DFT results

compound, space group, system, method, remark, result, lab value
orthorhombic Ga2O4Sn, Ama2, "[001], [100] shear strain component = +6.75%", GFN1-xTB (tight binding), doubtful: it relaxed to a cell whose proportions differ from the given one's by over 8%, total energy per atom referenced to zero strain -7.638 meV atom⁻¹; shear stress 3.617 GPa, -
Li2NiTa2O7, Cmcm, -, PBE+U, -, magnetic moment 0.00 μ_B/atom, -
trigonal PtS4Sn, P-3m1, "under biaxial strain of +2.25% in the (0001) plane, other dimensions fixed", PBE0, -, calculated smallest direct gap 2.645 eV, -
D022 VPt3, I4/mmm, -, GGA-PBEsol, -, magnetic moment 0.12 μ_B/atom, "saturation moment per atom = 0.025 μB (4.2 K, high-field magnetization to 150 kOe)"
orthorhombic Al2Sn, Immm, -1.6% (010) biaxial strain, GGA-PBE, -, lattice parameter a 3.027 angstrom; lattice constant b 4.011 angstrom; cell length c 10.07 angstrom; ρ 4.689 g/cm3; mean nearest-neighbour (NN) spacing 2.896 angstrom; min. Al–1NN distance 2.831 angstrom, -
trigonal GeMgN2, P3m1, +1% (0001) biaxial strain, MACE-MPA-0 (machine-learned potential), -, total energy per atom referenced to zero strain 2.097 meV atom⁻¹; mean in-plane normal stress in the tension-positive convention 2.639 GPa, -
NiAs-type NiS, -, -, GGA-PBE, -, density of states N(E) averaged over approximately E_F ± 0.2 eV 0.618 states/eV per atom; ⟨v_F⟩ 3.583 10⁵ m/s, -
B2 YMg, Pm-3m, -, optB86b-vdW, without LO-TO splitting, highest-frequency Γ mode without LO–TO splitting 227 cm^-1, -
anatase O2Ti, I41/amd, +2% uniaxial strain parallel to [001], revPBE, -, wavenumber of the lowest-lying optical phonon at the Brillouin zone centre (negative if imaginary) 107.8 cm^-1, -
trigonal GaLaN3Sc, P3m1, same cell size and shape as YScGaN3, GGA-PBE, -, mean nearest-neighbour (NN) spacing 2.239 angstrom; mean distance d_avg of the 6 nearest atoms from the La site 2.458 angstrom, -
trigonal CN3V4, P3m1, -2.25% uniaxial strain parallel to [11-20], r²SCAN, -, lattice parameter a 3.041 angstrom; cell length c 10.88 angstrom; ρ 4.988 g/cm3; mean nearest-neighbour (NN) spacing 1.884 angstrom; min. N–1NN distance 1.862 angstrom; first-shell N bond distance (max.) 1.944 angstrom, -
monoclinic NbPtSe2Te2, Pm, -, PBE+D3(BJ), -, E_form -0.41 eV/atom, -
monoclinic ordered GaTe0.25Se0.5S0.25, Cm, +1.2% (001) biaxial strain, GGA-PBEsol, -, calculated bandgap energy 0.42 eV, -
cubic AuFe3, Pm-3m, -, PET-OMat-S (machine-learned potential), -, average volume per atom 13.4 Å^3/atom, -
Ge3Si3N8, P-6, +2.4% biaxial strain in the (11-20) plane, GGA-PBEsol, -, calculated bandgap energy 2.48 eV, -
monoclinic AgAlSSe, Cc, +0.75% (010) biaxial strain, GGA-PBE, -, lattice parameter a 8.379 angstrom; lattice constant b 8.272 angstrom; cell length c 6.802 angstrom; ρ 4.336 g/cm3; mean nearest-neighbour (NN) spacing 2.391 angstrom; min. Ag–1NN distance 2.564 angstrom, -
orthorhombic Al3N4Y, Cmmm, -, LDA, -, calculated smallest direct gap 1.617 eV, -
gray As, R-3m, "at 2 GPa, started as C2/m", r2SCAN+rVV10, doubtful: it includes the strain energy of another functional's geometry, ΔH relative to Cmce -39.89 meV atom⁻¹, -
tetragonal Co2NiRu, P4/mmm, -, LAK, doubtful: it includes the strain energy of another functional's geometry, E_form 0.11 eV/atom, -
MgZn, Pmma, -, vdW-DF-cx, -, calculated bandgap energy 0.00 eV, "band gap = 0 eV (oP4 (AuCd type), a metal, no gap)"
hexagonal AgAlO2, P63/mmc, "under biaxial strain of +1.5% in the (0001) plane, other dimensions fixed", HSE06@PBE, -, calculated smallest direct gap 4.258 eV, -
rhombohedral InPd, R-3m, -, GGA-PBEsol, -, ρ 10.36 g/cm3; mean nearest-neighbour (NN) spacing 2.775 angstrom; lattice parameter a 3.111 angstrom; cell length c 12.70 angstrom; mean distance d_avg of the 6 nearest atoms from the Pd site 2.775 angstrom, -
CHf2In MAX phase, -, +2.4% uniaxial strain parallel to [1-100], LDA, -, density of states N(E) averaged over approximately E_F ± 0.2 eV 0.253 states/eV per atom, -
orthorhombic GeO4Zr, Cmmm, -, GGA-PBEsol, -, average volume per atom 11.1 Å^3/atom, GeO4Zr (I41/a): volume = 10.41 Å³/atom (diffraction)